{"formula": "Ta₂V₃MoC₆", "sg": "P3m1", "xc": "PET-OMAD-S (machine-learned potential)", "formation energy [eV per atom]": -0.46}
{"formula": "ordered Hf₀.₅Zr₀.₂₅Ti₀.₂₅O₂", "sg": "P4̄m2", "xc": "DFT (LDA)", "lattice constant a [Å]": 3.905, "lattice constant c [Å]": 10.24, "density [g/cm³]": 6.639, "mean distance to the nearest neighbour [Å]": 1.997, "shortest distance from Zr to its first shell of neighbours [Å]": 2.032}
{"formula": "BeY2P2S", "sg": "P-6m2", "xc": "DFT-PBE", "formation energy [eV per atom]": -1.04}
{"formula": "LiZn2", "sg": "P6/mmm", "xc": "PBE+D3(BJ)", "volume [Å³ per atom]": 14.3}
{"formula": "PbSnTe₂", "sg": "Pmma", "case": "ε_biax = -0.5% in the (001) plane", "xc": "DFT-r2SCAN", "calculated band gap [eV]": 0.00}
{"formula": "Ta3NbCo8", "sg": "R3m", "case": "no spin", "xc": "DFT-PBE", "remark": "doubtful: it includes the strain energy of another functional's geometry", "energy relative to the ferromagnetic start [meV per Co atom]": 1.23}
{"formula": "Ga₅AlP₆", "sg": "Cm", "xc": "PET-OMAD-S (machine-learned potential)", "volume [Å³ per atom]": 20.2}
{"formula": "MgGeN₂", "sg": "R3̄m", "xc": "DFT-PBE", "remark": "doubtful: it includes the strain energy of another functional's geometry", "formation energy [eV per atom]": -0.32}
{"formula": "Co₂P", "sg": "Fm3̄m", "xc": "DFT-PBE", "density of states within about 0.2 eV of the Fermi level [states/eV per atom]": 0.557, "mean Fermi velocity [10⁵ m/s]": 4.652, "shear modulus (Hill average) [GPa]": 112.0, "Young's modulus (Hill average) [GPa]": 288.0, "elastic constant C11 [GPa]": 427.5, "elastic constant C12 [GPa]": 122.5}
{"formula": "Ga₃PAs₂", "sg": "Imm2", "xc": "DFT-HSE06", "calculated band gap [eV]": 2.10}
{"formula": "Dy₇Eu₄Ni₄In₉", "sg": "Cmmm", "xc": "PBE+U", "lattice constant a [Å]": 14.92, "lattice constant b [Å]": 22.13, "lattice constant c [Å]": 3.627}
{"formula": "Ta5VN6", "sg": "P-6", "xc": "rSCAN", "remark": "doubtful: it includes the strain energy of another functional's geometry", "formation energy [eV per atom]": -1.34}
{"formula": "Cr₃Fe₃GaBi", "sg": "Pm", "xc": "DFT-PBEsol", "lattice constant a [Å]": 5.302, "lattice constant b [Å]": 4.197, "lattice constant c [Å]": 5.368, "density [g/cm³]": 9.614, "mean distance to the nearest neighbour [Å]": 2.472, "β of the conventional cell [°]": 119.5}
{"formula": "cubic SrTiO₃", "sg": "Pm3̄m", "xc": "DFT-PBEsol", "remark": "doubtful", "hole mass (harmonic mean over directions) [m_e]": 1.113}
{"formula": "ordered CsPbCl₁.₅Br₁.₅", "sg": "P4̄m2", "case": "ε_biax = +2% in the (001) plane", "xc": "PET-OMAD-S (machine-learned potential)", "volume [Å³ per atom]": 39.4}
{"formula": "Ba3PdMnO6", "sg": "R-3c", "xc": "PBE+U", "lattice constant a [Å]": 10.21, "lattice constant c [Å]": 11.60}
{"formula": "GeO₂", "sg": "Fm3̄m", "xc": "MS2", "remark": "doubtful", "density of states within about 0.2 eV of the Fermi level [states/eV per atom]": 0.041}
{"formula": "rock salt GaAs", "xc": "RPBE", "density of states within about 0.2 eV of the Fermi level [states/eV per atom]": 0.602, "mean Fermi velocity [10⁵ m/s]": 8.845, "shear modulus (Hill average) [GPa]": 19.72, "Young's modulus (Hill average) [GPa]": 53.65, "energy relative to the zinc blende structure [meV/atom]": 353.8, "transverse speed of sound in a polycrystal [km/s]": 1.841, "experiment": "GaAs (F-43m): shear modulus = 47 GPa (polycrystal, 298 K), Young's modulus = 119 GPa (single crystal), transverse speed of sound = 3.35 km/s (300 K)"}
{"formula": "PtS", "sg": "P42/mmc", "case": "+2% biaxial strain in the (001) plane, other dimensions held", "xc": "SevenNet-0 (machine-learned potential)", "lowest optical phonon at the zone centre (negative if imaginary) [cm⁻¹]": 69.24}
{"formula": "GeSiN₂O", "sg": "Cc", "case": "ε_biax = +1% in the (001) plane", "xc": "MACE-MPA-0 (machine-learned potential)", "volume [Å³ per atom]": 13.5}
{"formula": "GeC₃O₈", "sg": "C2", "case": "ε_biax = +1.5% in the (001) plane", "xc": "optB88-vdW", "hole mass (harmonic mean over directions) [m_e]": 2.044}
{"formula": "MgSnS₂", "sg": "P4/nmm", "xc": "r²SCAN+rVV10", "volume [Å³ per atom]": 26.0}
{"formula": "tetrataenite (NiFe)", "case": "ε_biax = -2% in the (001) plane", "xc": "DFT (LDA)", "magnetic moment [μB per atom]": 1.47, "experiment": "unstrained Fe0.5Ni0.5 (alloy, Fm-3m): saturation moment per atom = 1.65 μB (magnetisation)"}
{"formula": "Fe₂Pd₃Ag₃", "sg": "P4mm", "xc": "SevenNet-l3i5 (machine-learned potential)", "elastic constant C44 [GPa]": 49.86}
{"formula": "InAl3PAs3", "sg": "Pm", "xc": "PBE0", "calculated band gap [eV]": 2.47}
{"formula": "B₂PN", "sg": "P4̄m2", "xc": "DFT-PBEsol", "electron effective mass [electron masses]": 0.26}
{"formula": "Ti₅C₂N₃", "sg": "R3̄m", "xc": "DFT-PBEsol", "lattice constant a [Å]": 2.998, "lattice constant c [Å]": 36.74, "density [g/cm³]": 5.320, "mean distance to the nearest neighbour [Å]": 2.108, "shortest distance from Ti to its first shell of neighbours [Å]": 2.100, "longest distance from Ti to its first shell of neighbours [Å]": 2.145}
{"formula": "VWN₂", "sg": "Pmm2", "xc": "DFT-PBEsol", "density of states within about 0.2 eV of the Fermi level [states/eV per atom]": 0.472, "mean Fermi velocity [10⁵ m/s]": 4.023}
{"formula": "ordered NbWSe₂.₅Te₁.₅", "sg": "Pm", "xc": "SevenNet-0 (machine-learned potential)", "remark": "doubtful: it includes the strain energy of another functional's geometry", "formation energy [eV per atom]": -0.57}
{"formula": "SnPtS₂Se₂", "sg": "Pm", "case": "2 GPa", "xc": "PBE+D3(BJ)", "remark": "without LO-TO splitting", "highest zone-center phonon [cm⁻¹]": 315}
{"formula": "WVSe4", "sg": "P-3m1", "xc": "PBE+D3(BJ)", "magnetic moment [μB per atom]": 0.14}
{"formula": "TiWNS", "sg": "P6̄m2", "xc": "LAK", "remark": "doubtful: it includes the strain energy of another functional's geometry", "formation energy [eV per atom]": -0.64}